Crystal & Space group & Theory & Volume [Å³ per atom] & observed \\
\hline
Li4Ge2Se5S & P1 & PET-MAD-S 1.6 (machine-learned potential) & 23.1 & - \\
zinc blende Sn0.5Ge0.5 & - & GFN1-xTB (tight binding) & 28.3 & - \\
Hf2ZrTi2N5 & C2/m & PET-OMAD-S (machine-learned potential) & 10.7 & - \\
ZrPtS4 & P2/m & PBE+D3(BJ) & 19.7 & - \\
CoCuSi2 & Pmn21 & DFT (PBE) & 12.6 & - \\
Ni2TaCo6Al3 & Pmm2 & EAM (force field) & 12.8 & - \\
RuRh2CoAl4 & P4mm & PET-OMat-S (machine-learned potential) & 13.1 & - \\
Bi2Sb2S3Te2Se & Cm & SevenNet-l3i5+D3(BJ) (machine-learned potential) & 26.6 & - \\
VPdNi2Ge2 & P4mm & DFT (PBEsol) & 13.1 & - \\
D03 TaW3 & - & SevenNet-l3i5 (machine-learned potential) & 16.6 & - \\
VGeO4 & Cmmm & MACE-MPA-0 (machine-learned potential) & 10.1 & - \\
W5Mo2 & Fmmm & MACE-MPA-0 (machine-learned potential) & 15.9 & - \\
cubic perovskite lanthanum titanium trioxide & - & DFT (PBE) & 12.4 & volume = 12.05 Å³/atom (diffraction) \\
zinc blende boron nitride & - & GFN1-xTB (tight binding) & 5.9 & volume = 5.91 Å³/atom (diffraction) \\
PtPd2 & I4/mmm & EAM (force field) & 14.7 & - \\
TiTaCo6 & P4/mmm & PET-OMat-S (machine-learned potential) & 11.7 & - \\
ordered In0.75Al0.25As & Pmm2 & DFT (PBE) & 28.0 & - \\
Ga2B3N2P3 & Cm & MACE-MPA-0 (machine-learned potential) & 12.6 & - \\
VSnS4 & C2/m & DFT-LDA & 18.6 & - \\
Cu3Au-type NaPb3 & - & PET-OMAD-S (machine-learned potential) & 28.6 & volume = 29.13 Å³/atom (diffraction) \\
ScInAlGaO6 & R3 & DFT (PBE) & 10.8 & - \\
ScGa2Al3N6 & C2/m & DFT (r2SCAN) & 9.2 & - \\
HfTi2Ta3N6 & Pmm2 & DFT (PBE) & 10.6 & - \\
CGeSi4 & Imm2 & DFT (PBEsol) & 16.7 & - \\
Sb2Se2Te & Cm & PET-OMat-S+D3(BJ) (machine-learned potential) & 28.0 & Sb2Se2Te (R3m): volume = 28.79 Å³/atom (diffraction) \\
magnesium tin nitride & P3m1 & SevenNet-0+D3(BJ) (machine-learned potential) & 14.1 & - \\
In5AlN4AsP & Cm & DFT (PBE) & 18.3 & - \\
TiGe2O6 & C2 & DFT (PBE) & 15.7 & - \\
TaS4 & P4/mcc & WC & 18.4 & - \\
RuCuAl4 & I422 & DFT (PBE) & 15.5 & - \\
ordered Al0.75Ga0.25H3 & R-3m & DFT (r2SCAN) & 11.5 & - \\
GeSi2 & P3m1 & DFT (r2SCAN) & 20.9 & - \\